## SrPtGe2 [R-3m]
MACE-MPA-0 (machine-learned potential) results
volume: 22.3 Å³/atom

## Sn2Pb7Si [Cm], at 2 gigapascals
SCAN+rVV10 results
volume: 34.8 Å³/atom

## C17H22B10 [P-1], at 6 gigapascals
r²SCAN+D4 results
volume: 7.3 Å³/atom
measured: C17H22B10 (P-1) at ambient pressure: volume 9.63 Å³/atom (293 K, diffraction)

## LaPtSn [F-43m]
DFT-HSE06 results
volume: 26.8 Å³/atom
measured: LaPtSn (Pnma): volume 23.63 Å³/atom (diffraction)

## famatinite-type Cu3AsSe4
DFT-PBEsol results
volume: 21.1 Å³/atom

## PdCd [Pm-3m]
DFT-r2SCAN results
volume: 17.0 Å³/atom
measured: PdCd (P4/mmm): volume 16.64 Å³/atom (diffraction)

## EuCu [P6_3/mmc]
DFT-PBEsol results
volume: 25.9 Å³/atom

## NiAgCu5 [R3m], biaxial ε∥ = -1%, (0001) plane
EAM (force field) results
volume: 12.5 Å³/atom

## Li2UO4 [Cmmm]
DFT-HSE06 results
volume: 13.0 Å³/atom
measured: Li2UO4 (Pnma): volume 11.73 Å³/atom (diffraction)

## CaAl2S4 [I4/m]
DFT-r2SCAN results
volume: 23.9 Å³/atom

## TaTiPtAl3 [P-3m1], P-3m1 ordering, 25% unlike pairs
EAM (force field) results
remark: doubtful: it relaxed to a cell whose proportions differ from the given one's by over 8%
volume: 16.8 Å³/atom

## Cd4HfSiO8 [P2/m]
DFT-r2SCAN results
volume: 12.0 Å³/atom